First-principles data

According to HSE06, trigonal Sc2AgAuAl2 [P3] has a theoretical Eg of 0.00 eV. According to PBEsol, the (100) surface of Hg3STe2 [I-4m2] (4.5 Å film) has a theoretical Eg of 0.84 eV. According to HSE06, a (100)-oriented monoclinic BiSO3F surface [P2_1/m] (9.1 Å thick film) has a theoretical Eg of 4.96 eV. At the SG4 level, Ca5MgTe5S [Cm] shows a theoretical Eg of 1.48 eV. At the PBEsol level, ScNbO4 [C2/c] shows a theoretical Eg of 3.29 eV. Measurements on ScNbO4 (monoclinic wolframite-type, P2/c) find a band gap of 4.8 eV (powder, UV-vis diffuse reflectance). According to HSE06, monoclinic Ba4Zn2N2SbAs [Pm] has a theoretical Eg of 1.07 eV. At the HSE06 level, orthorhombic BaCu2Al [Pmmn] shows a theoretical Eg of 0.00 eV. According to r2SCAN, a (11-20)-oriented hexagonal FeNiGe surface (8.0 Å thick film) (remark: not the ground state) has a theoretical Eg of 0.00 eV. At the LDA level, monoclinic Y2Cu3Ga2 [C2/m] shows a theoretical Eg of 0.00 eV. According to PBEsol+SOC, zinc-blende BePo has a theoretical Eg of 0.74 eV. At the PBEsol level, tetragonal CdBeZnHgTe4 [I-4] shows a theoretical Eg of 0.94 eV. According to GW (G0W0@r2SCAN), trigonal SrPb2Te3 [P-3m1] has a theoretical Eg of 1.78 eV. According to GW (G0W0@r2SCAN), the (100) face of okayamalite (Ca2B2SiO7) (7.1 Å thick film) (remark: doubtful) has a theoretical Eg of 7.23 eV. At the HSE06+D3(BJ) level, a (100)-oriented orthorhombic InGaSSe surface [Pmn2_1] (7.7 Å thick film) shows a theoretical Eg of 1.87 eV. At the r2SCAN level, orthorhombic WMo3C4 [Pmn2_1] shows a theoretical Eg of 0.00 eV. At the MS0 level, Ba4SrAu [P21/m] shows a theoretical Eg of 0.00 eV.